Simulation summary

| Formula | Space group | System | Theory | Remark | Result | lab value |
|---|---|---|---|---|---|---|
| Na3Cl2Br | I4/mmm | neutral Cl vacancy, 30-atom cell | rSCAN | - | net spin moment of the cell 1 μB; largest spin moment on one atom 0.016 μB | - |
| tetragonal perovskite lead(II) titanate | - | N at the O position (1-fold site), 16.7% N doping, +0.5% biaxial strain in the (001) plane | DFT (PBEsol) | doubtful: the moment doesn't fit the electron count, so bands are partly filled on this k-mesh | net spin moment of the cell 0.680 μB; largest spin moment on one atom 0.179 μB | - |
| BiS2Sb3Te4 | No. 8 | - | PET-OMAD-S (machine-learned potential) | - | volume 29 Å³ per atom | - |
| AlGaPSb (11-20) | No. 160 | 6.1 Å slab | DFT (PBEsol) | - | ionization potential 5.0 eV | - |
| In2TeSe | R3m | - | MACE-MPA-0+D3(BJ) (machine-learned potential) | - | lowest optical phonon at the zone centre (negative if imaginary) 18.21 cm⁻¹ | - |
| CsCl-type RuSi | Pm-3m | Al substituting for Si, 1 in 16 | DFT (PBEsol) | - | substitution energy -0.4 eV | - |
| SSb2Te2 | No. 160 | - | PBE+D3(BJ) | - | theoretical smallest direct gap 0.444 eV | - |
| GeN4SiSn | No. 6 | neutral N monovacancy (site 3 of 8), 28-atom supercell, referenced to the pure elements | optB88-vdW | doubtful: it includes the strain energy of another functional's geometry | formation energy 4.9 eV | - |
| Al2InP3 | No. 156 | neutral Al monovacancy (site 2 of 2), 24-atom supercell | DFT (r2SCAN) | doubtful: the moment doesn't fit the electron count, so bands are partly filled on this k-mesh | net spin moment of the cell 1.605 μB; largest spin moment on one atom 0.200 μB | - |
| Al5As4Sb | No. 160 | - | PET-OMAD-S (machine-learned potential) | - | formation energy -0.3 eV per atom | - |
| Ta3Nb2VN6 | P-6 | - | DFT (PBE) | - | formation energy -1.1 eV per atom | - |
| Sr2Hf2Pb2Bi | Cc | - | DFT (PBE) | - | lattice constant a 10.49 Å; lattice constant b 14.47 Å; lattice constant c 6.440 Å; density 8.910 g/cm³; mean distance to the nearest neighbour 3.057 Å; β of the conventional cell 118.2 ° | - |
| As3Cd2PSn2 | No. 5 | - | DFT (r2SCAN) | - | formation energy -0.2 eV per atom | - |
| AgCu3Pt2 (010) | No. 38 | 5.5 Å slab | DFT (PBEsol) | - | surface energy 1.8 J/m² | - |
| fcc metallic silver | - | - | EAM (force field) | - | shear modulus (Hill average) 29.83 GPa; Young's modulus (Hill average) 81.69 GPa; elastic constant C11 124.7 GPa; elastic constant C12 93.77 GPa; elastic constant C44 46.23 GPa; Poisson's ratio (Hill average) 0.369 | shear modulus 29.5 GPa, Young's modulus 76 GPa (fcc, annealed), C11 124 GPa (fcc, 298 K), C12 89.7 GPa (single crystal, 293 K, isothermal), C44 46.1 GPa (single crystal), Poisson's ratio 0.38 (bulk) |
| AlIn2O6Y | No. 146 | neutral In on the Y site, 40-atom supercell, referenced to the pure elements | DFT (PBEsol) | - | formation energy 4.9 eV | - |
| GeSe2Sn | No. 26 | - | rVV10 | - | formation energy -0.4 eV per atom | - |
| Co4GeSi3 | Pm | - | PET-OMat-S (machine-learned potential) | - | formation energy -0.4 eV per atom | - |
| Ni2SSe | No. 156 | P at the S position, substituted fraction x = 1/9 | DFT (PBEsol) | - | substitution energy -0.1 eV | - |
| W4MoN5 | P-6m2 | neutral N vacancy (site 3 of 3), 40-atom cell, from the pure elements | DFT (r2SCAN) | - | formation energy 0.2 eV | - |
| CdSb2Sn | No. 160 | P at the Sb position (next to 1 Cd and 3 Sn), substituted fraction x = 1/14 | DFT (PBEsol) | - | substitution energy 0.3 eV | - |
| CsCNS | - | (100) film, about 8 Å thick | HSE06@PBE | - | ionization potential 6.2 eV | - |
| Si3GeC2O2S2 | P1 | - | r2SCAN0 | - | theoretical band gap 4.3 eV | - |
| AlBGa2N4 | No. 38 | - | PET-MAD-S 1.6+D3(BJ) (machine-learned potential) | doubtful: the cell and its end members may not have kept one structure | energy of mixing from AlB3N4 and AlGa3N4 in the Amm2 structure 143.6 meV/atom | - |
| AlAsGaN | No. 25 | - | DFT (PBE) | - | lattice constant a 3.519 Å; lattice constant b 3.678 Å; lattice constant c 5.125 Å | - |
| NbSi2Ta (010) | No. 38 | 4.9 Å slab | DFT (PBE) | - | work function 4.0 eV | - |
| Ge2S5Sb2 | No. 164 | sheet, 2-layer-thick film | rev-vdW-DF2 | - | ionization potential 5.6 eV | - |
| BiSbSeTe2 | R3m | sheet, 1 layer | PBE+D3(BJ) | doubtful | ionization potential 5.1 eV | - |
| SiO2 | I-4 | (110) surface, 12.5 Å film | PBE+D3(BJ) | doubtful: it includes the strain energy of another functional's geometry | surface energy 1.6 J/m² | SiO2 (amorphous): mean surface energy 0.27 J/m² (surface enthalpy) |
| Mo4S3Se4Te | No. 6 | neutral Se monovacancy (site 1 of 4), 24-atom supercell, referenced to the pure elements | PBE+D3(BJ) | - | formation energy 2.9 eV | - |
| Au2CuPt3 (100) | No. 12 | 8.6 Å slab | DFT (PBE) | - | mean distance to the nearest neighbour 2.699 Å; distance between the film's outermost nuclei 7.274 Å; shortest distance between two atoms 2.669 Å | - |
| Si2TiV (100) | No. 71 | 5.1 Å slab | DFT (PBEsol) | - | surface energy 2.1 J/m² | - |